Calculated properties

formula	symmetry	system	theory	remark	result	experiment
SrGa2In2	Imm2, #44	-0.8% biaxial strain parallel to (010)	PBE	-	atomic volume 26 Å3/atom	-
Fe2Co3Ni3	Pmmm, #47	[100] axis strained uniaxially by -2.4%	PBE	-	lattice parameter along the a axis 3.442 Å; b-axis lattice constant 3.594 Å; c 7.125 Å; mass per unit volume 8.752 g/cm³; average nearest-neighbor distance ⟨d_NN⟩ 2.473 Å; minimum first-shell distance around Fe 2.472 Å	-
chalcopyrite copper gallium sulfide	I-42d, #122	-	rSCAN	-	electron band mass 0.16 m₀	electron mass = 0.13 m_e (phase-shift-difference)
Ga4PAs3	Amm2, #38	-	PBE	-	calculated direct gap E_g,dir 0.408 eV	Ga4PAs3 (alloy, F-43m): band gap = 1.72 eV (film, photoluminescence)
RuIrSi4	R-3m, #166	+0.5% biaxial strain parallel to (0001)	PBE	-	atomic volume 15 Å3/atom	-
InGa3N2As2	Pm, #6	[010] axis strained uniaxially by +1%	PBE	-	density of states N(E) averaged over approximately E_F ± 0.2 eV 0.127 states/eV per atom; E(ε) − E(0) 0.550 meV/atom; tension-positive uniaxial stress 0.956 GPa	-
Mg5ZnSe6	Cmmm, #65	-	PBEsol	doubtful	average electronic part of the relative permittivity 7.848; directionally averaged long-wavelength refractive index 2.801	-
CuZn2Te3	P3m1, #156	at 2 gigapascals	PBE	-	density of states N(E) averaged over approximately E_F ± 0.2 eV 0.376 states/eV per atom	-
ZnSiPAs	R3m, #160	-2% biaxial strain parallel to (0001)	PBE	-	density of states at the Fermi energy 0.302 states/eV per atom; avg. Fermi velocity v_F 4.517 10⁵ m/s; E(ε) − E(0) 7.885 meV/atom; average in-plane stress (tensile positive) -2.972 GPa	-
Ru3Co2Ni	P-3m1	-	PBEsol	-	atomic volume 12 Å3/atom	-
Ag2CoMnF7	Imma, #74	-	PBE+U	-	lattice parameter along the a axis 7.445 Å; b-axis lattice constant 10.61 Å; c 7.878 Å	-
C14 TiMn2	-	+2% biaxial strain parallel to (0001)	r2SCAN	-	atomic volume 13 Å3/atom	unstrained TiMn2 (P63/mmc): volume = 13.38 Å³/atom (diffraction)
TaTiN2	P4/mmm, #123	-	r2SCAN	-	calculated band gap E_g 0.0 eV	-
LaLuAl2O6	I-42m	on the lattice of LaBiAl2O6	r2SCAN	-	calculated band gap E_g 4.3 eV	-
PdFe2	Fmmm, #69	at the lattice parameters of MnFe2	PBEsol	-	calculated band gap E_g 0.0 eV	-
Bi4Te2Se	R-3m, #166	[1-100] axis strained uniaxially by +0.8%	PBE+D3(BJ)	doubtful: the gap is so narrow that the bands may be crossed or inverted	calculated direct gap E_g,dir 0.023 eV	-